DFT-LDA predicts that tetragonal Mg₂YAu₂ in I4/mmm, No. 139 (remark: without LO-TO splitting) has a highest optical phonon frequency at Γ of 360 cm^-1.
optB88-vdW predicts that tetragonal PdPtNi₂GeSi in P4mm, No. 99 has an average DOS within approximately ±0.4 eV of the Fermi level of 0.219 states/eV per atom.
r2SCAN meta-GGA predicts that monoclinic InGa₂BSb₃P in Cm, No. 8 (-1% (010) biaxial strain) has a strain-induced change in total energy of 2.012 meV atom⁻¹ and an average in-plane stress (σ_xx + σ_yy)/2 (tensile > 0) of -1.270 GPa.
MACE-MPA-0 (machine-learned potential) predicts that CaZnSi in P63/mmc has an E_form of -0.4 eV atom⁻¹.
DFT (PBEsol) gives hexagonal SrMgZn₄ in P6/mmm, No. 191 a lowest q = 0 optical phonon frequency ν_opt (minus sign if imaginary) of 82.47 cm^-1, a basal-plane ρ_e-ph at 300 K of 8.055 μΩ cm, a ρ_ph(300 K) along c of 62.79 μΩ cm, an electron-phonon coupling strength λ of 0.371 and a mean free path of electrons at 300 K of 11.29 nm.
DFT (PBEsol) gives ZrTiMo in I4mm an average DOS within approximately ±0.2 eV of the Fermi level of 1.534 states/eV per atom, a Fermi-surface average of v_F of 2.520 10⁵ m/s, an elastic stiffness constant C11 of 222.0 GPa, an elastic stiffness constant C12 of 89.30 GPa, an elastic stiffness constant C13 of 93.48 GPa and an elastic stiffness constant C33 of 181.1 GPa.
EAM (force field) gives WTaAl10 in P312 a bulk modulus B of 70 GPa.
r2SCAN meta-GGA predicts that tetragonal TaIr₂Cu in I4/mmm, No. 139 (-1.6% (001) biaxial strain) has a volume per atom of 14 Å^3/atom.
DFT (PBEsol) predicts that RbNaZnS2 in C2/c has an E_form of -1.0 eV atom⁻¹.
r²SCAN+SOC predicts that NbGe2 in Fddd has an average DOS within approximately ±0.2 eV of the Fermi level of 0.340 states/eV per atom.
r2SCAN meta-GGA predicts that C54 TiSi₂ (+1.6% (100) biaxial strain) has a volume per atom of 14 Å^3/atom. Experiment gives unstrained TiSi2 (Fddd) a volume of 14.14 Å³/atom (diffraction).
HSE12s predicts that tetragonal LaY₂In in P4/mmm, No. 123 has an elastic stiffness constant C13 of 31.11 GPa, an elastic stiffness constant C33 of 48.01 GPa, an elastic stiffness constant C44 of 41.39 GPa, a polycrystalline Poisson's ratio ν (Hill average) of 0.242, a longitudinal acoustic velocity (polycrystalline average) of 3.537 km s⁻¹ and a shear sound speed (polycrystalline) of 2.063 km s⁻¹.
HSE06 hybrid DFT gives cubic MgNiCuZn in F4̄3m, No. 216 an E_form of -0.2 eV atom⁻¹.
DFT (PBEsol) gives KNaN2Cl in C2/m a volume per atom of 20 Å^3/atom.
PET-MAD-S 1.6 (machine-learned potential) predicts that NbMo5PtAg in Pmm2 has an E_form of 0.1 eV atom⁻¹.
r2SCAN meta-GGA predicts that NbCr2C2N in Amm2 has a lattice parameter a of 2.694 Å, a lattice constant b of 8.397 Å, a c-axis lattice parameter of 4.869 Å, a D_calc of 7.084 g/cm3, an avg. NN distance r_NN of 2.082 Å and a mean interatomic distance between niobium and its 6 nearest neighbouring atoms of 2.187 Å.